First-principles data

GGA-PBEsol predicts that Se1 Te1 in P1 (P1 order with 67% unlike pairs) has a mass density of 6.177 g/cm3, an avg. NN distance rNN of 2.620 Å, a cell length a of 4.177 Å, a b lattice parameter of 6.898 Å and a lattice constant c of 6.914 Å.
SevenNet-0 (machine-learned potential) gives Cd2 Li2 N1 P1 in R3m a bulk modulus of 63 GPa.
r2SCAN+D3(BJ) gives 1T-PtSe2 in P-3m1 a mean atomic volume of 21.0 Å^3/atom. Measurements on PtSe2 (P-3m1) find a volume of 20.18 Å³/atom (diffraction).
LDA predicts that Nd1 O1 Sb1 Zn1 in P4/nmm (+1.5% biaxial strain in the (001) plane, other dimensions held) has a net magnetic moment μ of 0.78 μB/atom.
r²SCAN predicts that Ga4 Se1 Te3 in P3m1 (+3% uniaxial strain along [0001]) has a me* of 0.17 m₀.
PET-MAD-S 1.6 (machine-learned potential) gives galena (PbS) in Fm-3m (remark: without LO-TO splitting) a top zone-centre optical mode of 72 cm^-1. Experiment gives PbS (Fm-3m) a highest zone-centre phonon of 65.04 cm⁻¹ (300 K, zone-centre TO phonon).
MACE-MPA-0 (machine-learned potential) predicts that L12 FeNi3 in Pm-3m (+0.5% uniaxial strain along [111]) has a strain energy Es of 0.282 meV per atom and a σ_uniaxial (tensile > 0) of 1.616 GPa.
GGA-PBEsol gives Mg4 O7 Zn3 in Cm an E_form of -2.21 eV/atom.